Computed values

HSE06 predicts that O8ScSi2Ta [I-4m2, no. 119] has a computed smallest direct gap of 5.473 eV.

vdW-DF2 gives orthorhombic AsCu3S4 an average volume per atom of 21.0 A^3/atom. Experimentally, AsCu3S4 (Pmn21) has a volume of 18.46 Å³/atom (diffraction).

PBE+D3(BJ) gives NbS6SnTi [P3m1, no. 156] a lattice parameter a of 3.459 Å, a c-axis length of 17.06 Å, a density of 4.246 g/cm^3, an average nearest-neighbour interatomic distance of 2.484 Å, a minimum first-shell distance around Sn of 2.526 Å and a maximum distance from Sn to its first-shell neighbors of 2.530 Å.

HSE06 gives CrN [I4/mmm] a net spin moment of 0.00 μB/atom.